| formula | space group | functional | result | experiment |
|---|---|---|---|---|
| BeB<sub>2</sub>O<sub>4</sub> | Cc | HSE06 | atomic volume 7 Å³ per atom | - |
| KAgCdS<sub>2</sub> (potassium silver cadmium sulfide) | Cmme | HSEsol | net magnetic moment μ 0.0 μ_B/atom | - |
| As2O3 | P212121 | r2SCAN+D4 | D<sub>calc</sub> 3.84 g cm⁻³; decomposition energy (negative if stable) 21 meV per atom | As2O3 (phase not stated): density = 3860 kg/m³ (293 K) |
| orthorhombic amminetrihydridoboron | - | PBE | atomic volume 9 Å³ per atom | volume = 8.22 Å³/atom (200 K, diffraction) |
| LuRu<sub>2</sub>CP | Cmcm | r²SCAN | net magnetic moment μ 0.0 μ_B/atom | - |
| MoRu5H2 | Cm | PBE | atomic volume 11 Å³ per atom | - |
| dipotassium diselenide (K<sub>2</sub>Se<sub>2</sub>) | P-62m | DD-r2SCANH with spin-orbit coupling | computed energy band gap 2.7 eV | - |
| Li<sub>3</sub>CuMn<sub>2</sub>S<sub>4</sub> (lithium copper manganese sulfide) | I-42m | PBE | maximum local magnetic moment 3.79 μ_B; saturation magnetization 0.00 T; energy gain of the FM state over the most stable alternative spin configuration -226 meV per magnetic atom | - |